Computed values

Within GGA-PBE, HfNbCSi in R3m, no. 160 is found to have a DOS near EF (about ±0.2 eV) of 0.693 states/eV per atom and an average Fermi velocity of 3.468 10⁵ m/s.

Pb₄Sn₂Sb₂O₁₃ in Imm2, no. 44 was studied in optB88-vdW, where its hole effective mass mh* harmonically averaged over directions equals 3.468 m0.

Within GGA-PBEsol, RuCoAl₂ in P4mm, no. 99 is found to have a volume of 12.3 Å³ per atom.

Pt₃NiGeSi₃ in Pm, no. 6 was studied in PET-OMat-S (machine-learned potential), where its wavenumber of the lowest-lying optical phonon at the Brillouin zone centre (negative if imaginary) equals 44.04 1/cm.

CdMnTi₂O₆ in R3, no. 146 (under biaxial strain of +1.5% in the (0001) plane) was studied in r²SCAN, where its theoretical energy gap equals 1.98 eV.

Within LDA, B3Ta3N8 in Pm is found to have an electron band mass of 1.16 m0.

MoIr in P-6m2 was studied in GGA-PBE, where its E_form equals -0.21 eV/atom.

Within GGA-PBE, hcp La in P63/mmc (+3% biaxial strain in the (0001) plane) is found to have an average Fermi velocity of 3.216 10⁵ m/s and an average in-plane normal stress (+ tensile, − compressive) of 1.377 GPa.

When unstrained Li2CdSnS4 (Pmn21) is measured, the volume is 22.48 Å³/atom (296 K, diffraction). Within PET-MAD-S 1.6 (machine-learned potential), Li₂CdSnS₄ in Pmn2₁, no. 31 (under biaxial strain of +3.6% in the (001) plane) is found to have a volume of 23.9 Å³ per atom.

A nanosheet of ordered W₀.₅Mo₀.₅Se₂ (strained +2% along both in-plane axes) was studied in rSCAN, where its EA equals 4.24 eV.

Within r²SCAN, rock salt lithium chloride in Fm3̄m, no. 225 (remark: doubtful) is found to have an average nearest-neighbour interatomic distance of 2.541 angstrom, a minimum distance from Li to its nearest neighbors of 2.541 angstrom and a largest Li–ligand distance in the first coordination shell of 2.541 angstrom.

In experiments on TiP (P63/mmc), the formation enthalpy is -283 kJ/mol (hexagonal, 298 K). Within LDA, titanium phosphide in P6₃/mmc, no. 194 (remark: doubtful) is found to have an E_form of -1.19 eV/atom.

Within GGA-PBEsol, Sr₂ScNbO₆ in Amm2, no. 38 (under biaxial strain of +3% in the (010) plane) is found to have a largest O–ligand distance in the first coordination shell of 2.211 angstrom and a lattice strain Δd/d0 of the (010) planes of -1.809 %.

Within GGA-PBEsol, CoRu in R-3m (on the lattice of CoFe) (remark: doubtful) is found to have a DOS near EF (about ±0.2 eV) of 1.175 states/eV per atom.

Mg₂Pd₃O₈ in P6₃mc, no. 186 was studied in PET-OMAD-S (machine-learned potential) (remark: without LO-TO splitting), where its maximum zone-center phonon frequency (no LO-TO splitting) equals 662 1/cm.

Within GGA-PBE, In₂AlN₃ in P3̄m1, no. 164 (pressurized to 8 GPa) (remark: doubtful) is found to have a hole effective mass mh* harmonically averaged over directions of 0.680 m0.

CsCuMoS₄ in F4̄3m, no. 216 was studied in GGA-PBE, where its electron band mass equals 1.15 m0.

Within GGA-PBEsol, ordered PbS₀.₂₅Se₀.₅Te₀.₂₅ in Cm, no. 8 (under biaxial strain of -0.75% in the (100) plane) is found to have a lattice parameter a of 14.51 angstrom, a lattice parameter b of 4.307 angstrom, a unit-cell edge length c of 7.449 angstrom, a crystal density of 8.300 g/cm^3, an average nearest-neighbour interatomic distance of 3.013 angstrom and a minimum distance from Se to its nearest neighbors of 3.036 angstrom.

CoAg in R-3m (spins ferromagnetic) was studied in RPBE, where its theoretical energy gap equals 0.00 eV.

InAlS₃ in R3̄c, no. 167 was studied in MACE-MPA-0 (machine-learned potential) (remark: without LO-TO splitting), where its maximum zone-center phonon frequency (no LO-TO splitting) equals 352 1/cm.

Within r²SCAN, Al₂Pd₃ in Fmmm, no. 69 is found to have an E_form of -0.86 eV/atom.

SnSiO4 in Cmmm (+2.4% biaxial strain in the (001) plane, other dimensions held) was studied in r2SCAN+D3(BJ), where its theoretical minimum direct energy gap equals 2.493 eV.

Within PW91, PtCo₂Ni in P3m1, no. 156 is found to have a volume of 12.4 Å³ per atom.

Within LDA, Nb₂MoO₆ in P4₂/mnm, no. 136 (remark: doubtful: it includes the strain energy of another functional's geometry) is found to have an E_form of -2.78 eV/atom.